DFT results

Q: What does LDA give for AsMgNa (F-43m)?
A: The volume per atom is 21.9 Å^3/atom.
Experimentally, AsMgNa (P4/nmm) has a volume of 23.26 Å³/atom (diffraction).

Q: What does r²SCAN give for AlPOSe3 (P1)?
A: The volume per atom is 24.3 Å^3/atom.

Task: estimate the SevenNet-l3i5 (machine-learned potential) result for CdSiP2 (I-42d).
Answer: volume per atom 21.7 Å^3/atom

Q: What does GGA-PBEsol give for AsRhSe (P213) (at 10 GPa)?
A: The volume per atom is 16.3 Å^3/atom.

Q: What does r²SCAN give for BaMgPO4F (C2/c)?
A: The volume per atom is 13.3 Å^3/atom.

Task: estimate the HSE result for Ag3RbSeTe (P3m1).
Answer: volume per atom 36.0 Å^3/atom

Task: estimate the r²SCAN result for AlAs3Ga2 (P3m1) (+3.6% biaxial strain in the (0001) plane).
Answer: volume per atom 24.2 Å^3/atom

Q: What does GGA-PBEsol give for Ag2SSiTe3Zn (Cm)?
A: The volume per atom is 26.5 Å^3/atom.

Task: estimate the GGA-PBEsol result for Ba6Ca3MgSr2 (Imm2).
Answer: volume per atom 48.1 Å^3/atom

Q: What does GGA-PBEsol give for Fr3Cs3H2F4 (C2/m)?
A: The volume per atom is 28.5 Å^3/atom.

Task: estimate the HSE result for As2Co2Zr (I4/mmm).
Answer: volume per atom 14.4 Å^3/atom

Q: What does HSE give for Pt2CuGa2 (P-3m1)?
A: The volume per atom is 15.9 Å^3/atom.

Q: What does WC give for Cd3MgS3Se (P3m1) (-1.2% biaxial strain in the (0001) plane)?
A: The volume per atom is 25.0 Å^3/atom.

Q: What does PET-OMAD-S (machine-learned potential) give for AuCuSi2Sr (I-4m2) (-0.8% uniaxial strain along [001])?
A: The volume per atom is 18.0 Å^3/atom.

Q: What does HSE give for C4GeSi5 (Cm)?
A: The volume per atom is 11.9 Å^3/atom.

Q: What does r²SCAN give for Au2LiNaPb2Te4 (P2)?
A: The volume per atom is 31.0 Å^3/atom.

Task: estimate the PET-OMat-S (machine-learned potential) result for As3Ga3NSb (Pmm2).
Answer: volume per atom 22.2 Å^3/atom

Q: What does HSE give for N4TaTi2Zr (I4/mmm)?
A: The volume per atom is 10.3 Å^3/atom.

Q: What does TM give for RuPtCuAl3 (I4/mmm)?
A: The volume per atom is 13.2 Å^3/atom.

Task: estimate the MACE-MPA-0 (machine-learned potential) result for Ca2SrZn2 (Cmmm).
Answer: volume per atom 31.7 Å^3/atom

Q: What does r²SCAN give for As4Ga5Sb (R3m)?
A: The volume per atom is 23.9 Å^3/atom.

Q: What does r2SCAN+D3(BJ) give for Mg3O5Zn2 (C2/m) (-1.5% biaxial strain in the (010) plane)?
A: The volume per atom is 9.1 Å^3/atom.

Q: What does LDA give for AlB3P2As2 (P3m1) (-1% biaxial strain in the (0001) plane)?
A: The volume per atom is 13.9 Å^3/atom.

Q: What does GGA-PBEsol give for CuFe2Ni3 (P4/mmm)?
A: The volume per atom is 10.8 Å^3/atom.